First-principles data

* N2 Ta1 V1 (P$\bar{6}$, no. 174), biaxially strained by +2% in the (0001) plane: PET-OMAD-S (machine-learned potential) V/N 11 A^3/atom
* Cd1 Na2 Pb1 (F$\bar{4}$3m, no. 216): PET-MAD-S 1.6 (machine-learned potential) V/N 25 A^3/atom; vs measured: volume 25.22 Å³/atom (diffraction)
* HfMoSi (Pnma): GGA-PBEsol V/N 16 A^3/atom
* As2 Cd1 Pb1 (P$\bar{4}$m2, no. 115), under an applied pressure of 8 GPa: PET-MAD-S 1.6 (machine-learned potential) V/N 26 A^3/atom
* GeO2 (C2/m): rigid-ion Morse (force field) (remark: doubtful: it relaxed to a cell whose proportions differ from the given one's by over 8%) V/N 11 A^3/atom; vs measured: GeO2 (P42/mnm): volume 9.22 Å³/atom (diffraction)
* Al6 Ni2 Rh1 (C2/m, no. 12), under an applied pressure of 15 GPa: TPSS V/N 14 A^3/atom
* WCrO6 (P4cc): GGA-PBEsol V/N 12 A^3/atom
* Al2NP (P3m1): LDA V/N 15 A^3/atom
* SnGeSeTe (Pmn21), -1.5% biaxial strain in the (010) plane: rev-vdW-DF2 V/N 27 A^3/atom
* B1 indium mononitride, biaxially strained by -1.5% in the (001) plane: GGA-PBEsol V/N 12 A^3/atom; vs measured: unstrained InN (P63mc): volume 15.39 Å³/atom (diffraction)
* As1 Ga3 P2 (Imm2, no. 44): MACE-MPA-0 (machine-learned potential) V/N 22 A^3/atom
* ScVAlAs (Pm): GGA-PBEsol V/N 16 A^3/atom